Simulation summary

sodium titanium sulfide Na$_4$TiS$_4$ (space group P4$_2$/nmc, no. 137), without spin polarization by r2SCAN+rVV10 -> calculated energy band gap 2.44 eV
zirconium tungsten silicide ZrWSi (space group P4/nmm, no. 129) by PBE -> magnetization M 0.00 Bohr magnetons per atom
GdCl3 (space group P63/mmc) by HSE06 -> calculated energy band gap 4.20 eV
praseodymium nickel oxide PrNiO$_3$ (space group Pnma, no. 62) by r2SCAN (remark: 4f moments left out) -> largest atom-resolved magnetic moment 0.98 μB, saturation magnetization 0.21 T, spin polarization ratio at the Fermi energy (absolute value) 100 %, magnetic energy difference ΔE = E$_{other}$ − E$_{FM}$ (lowest-energy other order) 14 meV per magnetic atom
TlWCl5 (space group C2/m) by r2SCAN -> calculated energy band gap 0.58 eV
monoclinic BaBiO$_3$ (space group C2/m, no. 12) by r2SCANh -> V/N 16.4 Å³ per atom; vs lab value: volume 16.51 Å³/atom (diffraction)
CaCu2O3 (space group Cmmm) by r2SCAN -> V/N 11.8 Å³ per atom
neodymium cobalt platinum oxide Nd$_2$CoPtO$_6$ (space group P2$_1$/c, no. 14) by r2SCAN+U (remark: 4f moments left out) -> magnetization M 0.00 Bohr magnetons per atom
intermetallic SrCu$_2$In$_3$ (space group P6/mmm, no. 191) by r2SCAN -> magnetization M 0.00 Bohr magnetons per atom
anhydrous carnotite (KUVO$_6$) by r2SCAN -> ρ 4.92 g/cm3, signed distance to the hull of all other phases (positive above) -42 meV/atom, cohesion energy 6.03 eV atom⁻¹
bismuth telluride Bi$_2$Te (space group P-3m1, no. 164) by r2SCAN+rVV10 -> ΔH$_f$ -0.15 eV atom⁻¹
sodium manganese fluoride NaMn$_2$F$_7$ (space group C2/c, no. 15) by PBE -> largest atom-resolved magnetic moment 3.36 μB, saturation magnetization 0.62 T, spin polarization ratio at the Fermi energy (absolute value) 100 %, magnetic energy difference ΔE = E$_{other}$ − E$_{FM}$ (lowest-energy other order) 8 meV per magnetic atom